In3GaAl8Sb12 in P1 was studied in HSEsol, where its calculated bandgap equals 1.5 eV. Within hybrid DFT (HSE06), Rb3Br2Cl in P4/mmm is found to have a calculated bandgap of 5.5 eV. Ag2BeSiSe4 in I-4 was studied in hybrid DFT (HSE06), where its calculated bandgap equals 2.5 eV. Ca16 La1 O48 Zr15 in P1̄, triclinic was studied in r²SCAN0, where its calculated bandgap equals 1.8 eV. Ta6 Zn7 in R3̄m, rhombohedral was studied in DFT (r2SCAN), where its calculated bandgap equals 0.0 eV. Au5 Cu7 in P4/mmm, tetragonal was studied in DFT (r2SCAN), where its calculated bandgap equals 0.0 eV. Ba1 Ca1 F7 Ga1 in P2/c, monoclinic was studied in hybrid DFT (HSE06), where its calculated bandgap equals 8.5 eV. La4Co3FeO12 in P-1 was studied in DFT (r2SCAN), where its calculated bandgap equals 1.0 eV. Within hybrid DFT (HSE06), chalcopyrite LiInSe₂ is found to have a calculated bandgap of 2.6 eV. Experimentally, LiInSe2 (Pna21) has a band gap of 2.86 eV. Within DFT (r2SCAN), Al8 Fe4 Np1 in I4/mmm, tetragonal is found to have a calculated bandgap of 0.0 eV. In experiments on it, the band gap is 0 eV (a metal, no gap). Within DFT (r2SCAN), Fe1 Ga1 Mn14 in Cmmm, orthorhombic is found to have a calculated bandgap of 0.0 eV. Be8CoAl8Si7N24 in P1 was studied in PBE0, where its calculated bandgap equals 3.0 eV. Ca3 Mg1 O8 Sn2 in C2/c, monoclinic was studied in hybrid DFT (HSE06), where its calculated bandgap equals 3.5 eV. Al1 I6 Sb1 in C2/m, monoclinic was studied in r²SCAN+rVV10, where its calculated bandgap equals 2.2 eV. ideal β-cristobalite SiO₂ was studied in hybrid DFT (HSE06), where its calculated bandgap equals 7.2 eV. In the lab, SiO2 (phase not stated) shows a band gap of 9.0 eV (indirect). Within hybrid DFT (HSE06), Cr1 N36 W18 Zn17 in C2/m, monoclinic is found to have a calculated bandgap of 0.9 eV. B3 Mn1 Ta1 in Cmcm, orthorhombic was studied in DFT (r2SCAN), where its calculated bandgap equals 0.0 eV. Within hybrid DFT (HSE06), C36 Ga12 N11 P1 Si36 in Cm, monoclinic is found to have a calculated bandgap of 3.4 eV. Lu2MgSe4 in Fd-3m was studied in DFT (r2SCAN), where its calculated bandgap equals 1.9 eV. Rh1 S1 Sn1 in P2₁/c, monoclinic was studied in G0W0 with spin-orbit coupling, where its calculated bandgap equals 0.6 eV. Ba2NiZr3F20 in P1 was studied in hybrid DFT (HSE06), where its calculated bandgap equals 3.8 eV. HfSeS in P3m1 was studied in DD-r²SCANH with spin-orbit coupling, where its calculated bandgap equals 1.5 eV. Within DFT (r2SCAN), O1 Ta1 in Pm3̄m, cubic is found to have a calculated bandgap of 0.0 eV. Al1 Y1 Zn1 in P6₃/mmc, hexagonal was studied in DFT (r2SCAN), where its calculated bandgap equals 0.0 eV.